DFT (PBE) run on KClF2 (R-3m) finished: density = 1.91 g/cm³, energy above competing phases = -70 meV/atom, cohesive energy = 2.86 eV/atom
PBEsol+DMFT at 600 K run on Ca2CoTcO5 (Pnma), double counting: following, kelvin: 600 finished: magnetic ions' share of the states at the poorer edge of the gap by DMFT, taken as 0 if there is no gap or a wide band sets it = 66 %
r2SCAN meta-GGA run on CsC8P (C2/m) finished: net moment = 0.0 μB per atom
r2SCAN meta-GGA run on Ba2SrPuO6 (P21/c) finished: volume = 17 Å³ per atom
DFT (PBE) run on Lu2Ti2BS3 (P-3m1) finished: shear modulus = 80.6 GPa, Young's modulus = 196 GPa
r²SCAN+rVV10 run on SrBe2P2 (I4/mmm) finished: energy of formation = -0.8 eV per atom
DFT (PBE) run on Pd4AuIn6 (P4/mmm) finished: shear modulus = 22.1 GPa, Young's modulus = 61 GPa
r2SCAN meta-GGA run on Ga(IO3)3 (P63) finished: volume = 15 Å³ per atom [experimental value: volume 14.56 Å³/atom (290 K, diffraction)]
r²SCAN+rVV10 run on Tl3TmTe6 (Cm) finished: volume = 34 Å³ per atom
r²SCAN+rVV10 run on NdTcB2O8 (P1) finished: density = 3.62 g/cm³, energy above competing phases = 19 meV/atom
r2SCAN meta-GGA run on GeP2 (Cmc21) finished: volume = 24 Å³ per atom
HSE06 hybrid DFT run on NaSi2BO6 (C2) finished: computed least direct gap = 6.87 eV
HSE06 hybrid DFT run on LaZnSbO (P4/nmm) finished: volume = 21 Å³ per atom
HSE06 hybrid DFT run on α-K2Te2 finished: computed band gap = 1.0 eV
r2SCAN meta-GGA run on Ca2HgSn (Fm-3m) finished: energy of formation = -0.7 eV per atom
r²SCAN+U run on MgMn3Fe8O16 (P-4m2) finished: energy of formation = -1.9 eV per atom